{"formula": "orthorhombic praseodymium orthogallate (PrGaO3)", "sg": "Pnma, orthorhombic", "xc": "HSE06", "a-axis lattice thermal conductivity at room temperature (BTE, HSE06) [W/(m·K)]": 5.04, "b-axis lattice thermal conductivity at room temperature (HSE06, phonon BTE) [W/(m·K)]": 6.15, "phonon thermal conductivity along c at room temperature from Boltzmann transport calculations with the HSE06 hybrid functional [W/(m·K)]": 6.53, "Λ at κ_cum/κL = 0.5 (HSE06 phonon BTE, 300 K) [nm]": 45.7, "isotropic average of κl at room temperature in the absence of isotopic disorder (HSE06 Boltzmann transport calculation) [W/(m·K)]": 5.94, "Γ_4ph/Γ_total of heat-carrying modes (300 K, BTE, HSE06) [%]": 5.2}
{"formula": "orthorhombic YAlN2", "sg": "Pmc21, orthorhombic", "xc": "HSE06", "a-axis lattice thermal conductivity at room temperature (BTE, HSE06) [W/(m·K)]": 31.34, "b-axis lattice thermal conductivity at room temperature (HSE06, phonon BTE) [W/(m·K)]": 12.24, "phonon thermal conductivity along c at room temperature from Boltzmann transport calculations with the HSE06 hybrid functional [W/(m·K)]": 22.60, "Λ at κ_cum/κL = 0.5 (HSE06 phonon BTE, 300 K) [nm]": 74.0, "isotropic average of κl at room temperature in the absence of isotopic disorder (HSE06 Boltzmann transport calculation) [W/(m·K)]": 22.07, "Γ_4ph/Γ_total of heat-carrying modes (300 K, BTE, HSE06) [%]": 4.0}
{"formula": "AlGeO3", "sg": "P-31m", "xc": "HSE06", "a-axis lattice thermal conductivity at room temperature (BTE, HSE06) [W/(m·K)]": 50.54, "b-axis lattice thermal conductivity at room temperature (HSE06, phonon BTE) [W/(m·K)]": 50.54, "phonon thermal conductivity along c at room temperature from Boltzmann transport calculations with the HSE06 hybrid functional [W/(m·K)]": 33.78, "Λ at κ_cum/κL = 0.5 (HSE06 phonon BTE, 300 K) [nm]": 217.6, "isotropic average of κl at room temperature in the absence of isotopic disorder (HSE06 Boltzmann transport calculation) [W/(m·K)]": 46.64, "Γ_4ph/Γ_total of heat-carrying modes (300 K, BTE, HSE06) [%]": 1.8}
{"formula": "cubic Ca6ZrO8", "sg": "Fm-3m, cubic", "xc": "HSE06", "a-axis lattice thermal conductivity at room temperature (BTE, HSE06) [W/(m·K)]": 6.93, "b-axis lattice thermal conductivity at room temperature (HSE06, phonon BTE) [W/(m·K)]": 6.93, "phonon thermal conductivity along c at room temperature from Boltzmann transport calculations with the HSE06 hybrid functional [W/(m·K)]": 6.93, "Λ at κ_cum/κL = 0.5 (HSE06 phonon BTE, 300 K) [nm]": 54.8, "isotropic average of κl at room temperature in the absence of isotopic disorder (HSE06 Boltzmann transport calculation) [W/(m·K)]": 7.00, "Γ_4ph/Γ_total of heat-carrying modes (300 K, BTE, HSE06) [%]": 4.6}
{"formula": "orthorhombic Mg2InAsN4", "sg": "Pmn21, orthorhombic", "xc": "HSE06", "a-axis lattice thermal conductivity at room temperature (BTE, HSE06) [W/(m·K)]": 42.40, "b-axis lattice thermal conductivity at room temperature (HSE06, phonon BTE) [W/(m·K)]": 32.47, "phonon thermal conductivity along c at room temperature from Boltzmann transport calculations with the HSE06 hybrid functional [W/(m·K)]": 43.29, "Λ at κ_cum/κL = 0.5 (HSE06 phonon BTE, 300 K) [nm]": 461.6, "isotropic average of κl at room temperature in the absence of isotopic disorder (HSE06 Boltzmann transport calculation) [W/(m·K)]": 39.96, "four-phonon contribution to the total scattering rate of heat-carrying phonons at room temperature (HSE06) [%]": 2.4}
{"formula": "ZnSb2O6", "sg": "P42/mnm", "xc": "HSE06", "a-axis lattice thermal conductivity at room temperature (BTE, HSE06) [W/(m·K)]": 19.68, "b-axis lattice thermal conductivity at room temperature (HSE06, phonon BTE) [W/(m·K)]": 19.68, "phonon thermal conductivity along c at room temperature from Boltzmann transport calculations with the HSE06 hybrid functional [W/(m·K)]": 19.98, "Λ at κ_cum/κL = 0.5 (HSE06 phonon BTE, 300 K) [nm]": 69.2, "isotropic average of κl at room temperature in the absence of isotopic disorder (HSE06 Boltzmann transport calculation) [W/(m·K)]": 20.31, "Γ_4ph/Γ_total of heat-carrying modes (300 K, BTE, HSE06) [%]": 5.9}
{"formula": "monoclinic NaScSi2O6", "sg": "C2/c, monoclinic", "xc": "HSE06", "a-axis lattice thermal conductivity at room temperature (BTE, HSE06) [W/(m·K)]": 3.71, "b-axis lattice thermal conductivity at room temperature (HSE06, phonon BTE) [W/(m·K)]": 3.53, "phonon thermal conductivity along c at room temperature from Boltzmann transport calculations with the HSE06 hybrid functional [W/(m·K)]": 6.41, "Λ at κ_cum/κL = 0.5 (HSE06 phonon BTE, 300 K) [nm]": 9.3, "isotropic average of κl at room temperature in the absence of isotopic disorder (HSE06 Boltzmann transport calculation) [W/(m·K)]": 4.54, "Γ_4ph/Γ_total of heat-carrying modes (300 K, BTE, HSE06) [%]": 14.0}
{"formula": "trigonal CaZn2As2", "sg": "P-3m1, trigonal", "xc": "HSE06", "a-axis lattice thermal conductivity at room temperature (BTE, HSE06) [W/(m·K)]": 4.89, "b-axis lattice thermal conductivity at room temperature (HSE06, phonon BTE) [W/(m·K)]": 4.89, "phonon thermal conductivity along c at room temperature from Boltzmann transport calculations with the HSE06 hybrid functional [W/(m·K)]": 3.24, "Λ at κ_cum/κL = 0.5 (HSE06 phonon BTE, 300 K) [nm]": 28.0, "isotropic average of κl at room temperature in the absence of isotopic disorder (HSE06 Boltzmann transport calculation) [W/(m·K)]": 4.39, "Γ_4ph/Γ_total of heat-carrying modes (300 K, BTE, HSE06) [%]": 7.1}
{"formula": "CuAu-ordered GaAlAs2", "sg": "P-4m2", "xc": "HSE06", "a-axis lattice thermal conductivity at room temperature (BTE, HSE06) [W/(m·K)]": 44.95, "b-axis lattice thermal conductivity at room temperature (HSE06, phonon BTE) [W/(m·K)]": 44.95, "phonon thermal conductivity along c at room temperature from Boltzmann transport calculations with the HSE06 hybrid functional [W/(m·K)]": 39.33, "Λ at κ_cum/κL = 0.5 (HSE06 phonon BTE, 300 K) [nm]": 264.8, "isotropic average of κl at room temperature in the absence of isotopic disorder (HSE06 Boltzmann transport calculation) [W/(m·K)]": 43.86, "Γ_4ph/Γ_total of heat-carrying modes (300 K, BTE, HSE06) [%]": 9.7, "experiment": "Al0.5Ga0.5As (alloy, F-43m): thermal conductivity = 11 W/(m K) (alloy)"}
{"formula": "Mn2CrSbO6", "sg": "P21/c", "xc": "HSE06", "remark": "without scattering by spins", "a-axis lattice thermal conductivity at room temperature (BTE, HSE06) [W/(m·K)]": 4.52, "b-axis lattice thermal conductivity at room temperature (HSE06, phonon BTE) [W/(m·K)]": 4.24, "phonon thermal conductivity along c at room temperature from Boltzmann transport calculations with the HSE06 hybrid functional [W/(m·K)]": 4.84, "isotropic average of κl at room temperature in the absence of isotopic disorder (HSE06 Boltzmann transport calculation) [W/(m·K)]": 4.61, "phonon thermal conductivity in the direction of highest conductivity at room temperature from HSE06 Boltzmann transport calculations [W/(m·K)]": 5.06}
{"formula": "β-Y2Si2O7", "sg": "C2/m", "xc": "HSE06", "a-axis lattice thermal conductivity at room temperature (BTE, HSE06) [W/(m·K)]": 11.57, "b-axis lattice thermal conductivity at room temperature (HSE06, phonon BTE) [W/(m·K)]": 7.36, "phonon thermal conductivity along c at room temperature from Boltzmann transport calculations with the HSE06 hybrid functional [W/(m·K)]": 9.15, "Λ at κ_cum/κL = 0.5 (HSE06 phonon BTE, 300 K) [nm]": 52.4, "isotropic average of κl at room temperature in the absence of isotopic disorder (HSE06 Boltzmann transport calculation) [W/(m·K)]": 9.37, "Γ_4ph/Γ_total of heat-carrying modes (300 K, BTE, HSE06) [%]": 13.0, "experiment": "thermal conductivity = 6.3 W/(m K) (polycrystal, 295 K, steady-state thermoreflectance), thermal conductivity = 5.4 W/(m K) (295 K)"}
{"formula": "rhombohedral Pt2Se3", "sg": "R-3m, rhombohedral", "xc": "HSE06+D3", "remark": "without scattering by electrons; metallic, and in good metals electrons carry most of the heat; the lattice part leaves out scattering by electrons, so may be too high", "a-axis lattice thermal conductivity at room temperature (BTE, HSE06) [W/(m·K)]": 29.82, "b-axis lattice thermal conductivity at room temperature (HSE06, phonon BTE) [W/(m·K)]": 29.82, "phonon thermal conductivity along c at room temperature from Boltzmann transport calculations with the HSE06 hybrid functional [W/(m·K)]": 2.68, "phonon thermal conductivity in the direction of highest conductivity at room temperature from HSE06 Boltzmann transport calculations [W/(m·K)]": 29.82, "isotropic average of κl at room temperature in the absence of isotopic disorder (HSE06 Boltzmann transport calculation) [W/(m·K)]": 21.94}